GFN1-xTB (tight binding) gives an atomically thin sheet of W2MoTeS2Se3 a calculated Eg of 1.8 eV.
DFT-PBEsol predicts that a (11-20)-oriented surface of LiAgCl2 (R3m) (6.0 Å thick film) has a calculated Eg of 2.9 eV.
DFT-HSE06 gives the (010) surface of PtPdTe4 (P21/c) (9.9 Å film) a calculated Eg of 0.0 eV.
PBE+D3(BJ) gives a sheet of WMo2S3Se3 (Cm) (1 layer) a calculated Eg of 1.7 eV.
DFT-PBE predicts that a (11-20)-oriented surface of GeSi3 (R3m) (slab thickness 9.7 Å, H-passivated) has a calculated Eg of 1.2 eV.
DFT-PBE gives a (010)-oriented surface of VPtNi (Imm2) (11.0 Å thick film) a calculated Eg of 0.0 eV.
DFT-r2SCAN gives a (100)-oriented surface of orthorhombic perovskite calcium ruthenium trioxide (5.5 Å thick film) (remark: doubtful: the gap is so narrow that the bands may be crossed or inverted) a calculated Eg of 0.1 eV. In experiments on bulk CaRuO3 (Pnma), the band gap is 0 eV (a metal, no gap).
HSE06@PBE predicts that a (100)-oriented surface of Cs2S3 (dicesium trisulfide) (Cmc2_1) (7.6 Å thick film) has a calculated Eg of 2.7 eV.
DFT (LDA) predicts that TaSbO5 (Pm) has a calculated Eg of 1.2 eV.
SCAN gives MgCdO2 (P-4m2) a calculated Eg of 1.5 eV.
DFT-PBEsol gives AlInSc2O6 (R3) a calculated Eg of 3.5 eV.
DFT-r2SCAN predicts that ScNi6C2TeS (Pm) has a calculated Eg of 0.0 eV.